DFT results

Crystal, Symmetry, Case, measured, Theory, Remark, Calculated band gap [eV]
MoVSeTe3, C2/m, "nanosheet, 4L", -, rev-vdW-DF2, -, 0.00
Sc5RhAu4, P4/mmm, "(110)-oriented surface, film 4.7 angstroms in thickness", -, HSE06, -, 0.00
Ge2SeTe, P21/m, -, -, GW (G0W0@r2SCAN), -, 0.35
Ba2LaAg6, P6/mmm, "(10-10)-oriented surface, film 14.4 angstroms in thickness", -, HSE12s, -, 0.00
La2YScO6, P-6m2, -, -, HSE06, -, 3.03
HgZn2S3, P3m1, "(11-20)-oriented surface, film 3.9 angstroms in thickness", -, HSE06, -, 3.12
Zr3TiS8, R-3m, -, -, HSE12s, -, 1.40
MnCuGa, P-62m, "(10-10)-oriented surface, film 14.1 angstroms in thickness", -, HSE06, -, 0.00
Sc2Cu2Bi, P4/mbm, "(101)-oriented surface, film 10.0 angstroms in thickness", -, r2SCAN+SOC, -, 0.00
CoPt2Cu, R-3m, "(10-10)-oriented surface, film 7.8 angstroms in thickness", -, PBEsol, -, 0.00
Sc2PTe2, R-3m, "nanosheet, 3L", -, vdW-DF-C09, -, 0.00
SrMgAuAg, R3m, "(11-20)-oriented surface, film 14.0 angstroms in thickness", -, HSE06, -, 0.00
HfZrNb3MoN6, Amm2, -, -, HSE06, -, 0.00
NbWSe4, Pmma, -, -, r2SCAN+rVV10, -, 0.00
Mg2GeO4, Pbam, -, "Mg2GeO4 (spinel, Fd-3m): optical gap = 5.1 eV (film, spectroscopic ellipsometry)", HISS, -, 6.54
LuCuPbSe3, Cmcm, -, -, HSE06, -, 1.82
trigonal Na3InCl6, P-31c, "(0001) surface, 12.4 Å film", -, HSE06, -, 5.39
Pt2Ag3, -, "(110)-oriented film, approximately 9 Å thick, {210} in cubic notation, with lithium replacing the outermost silver", -, HSE06, -, 0.00
MnNiSe4, C2/m, -, -, HSE06, doubtful, 0.00
cubic K2GeF6, -, "(111)-oriented surface, film 14.2 angstroms in thickness", -, HSE06, -, 8.70
PdNiCu, I4mm, "(110)-oriented surface, film 9.4 angstroms in thickness", -, HSE06, -, 0.00
Ge3SeTe2, P3m1, "(11-20)-oriented surface, film 10.2 angstroms in thickness", -, LAK, -, 0.85
ZnP2, Pna21, -, "ZnP2 (P43212): band gap = 2.1 eV (single crystal, indirect gap)", HSE06, -, 2.20
Sn5SSe4, I4/mmm, "(100)-oriented surface, film 8.4 angstroms in thickness", -, PBEsol, -, 0.68
Zr4GaCo, I422, -, -, WC, -, 0.00
Ba2Se3, I41md, "(110) surface, 6.4 Å film", -, HSE06, -, 2.00
HfSi2, -, "(0001)-oriented film, thickness ≈ 11 Å", -, HSEsol, -, 0.00
Ga2Te5, I4/m, "(101)-oriented surface, film 5.1 angstroms in thickness", "Ga2Te5 (I4/m): smallest direct gap = 1.36 eV (film, optical absorption corrected for scattering)", rSCAN, -, 1.16
Ti2InN, -, "(11-20)-oriented film, thickness ≈ 9 Å, indices referred to the ordered cell, Tl substituted for the outermost In", -, HSE06, -, 0.00
MoFe4, I4/mmm, "(001)-oriented surface, film 14.5 angstroms in thickness", -, WC, -, 0.00
Cu5Si, P-62m, "(10-10)-oriented surface, film 11.4 angstroms in thickness", -, HSE12s, -, 0.00
Sc2ZrGa2, P4/mbm, "(101)-oriented surface, film 12.3 angstroms in thickness", -, HISS, -, 0.00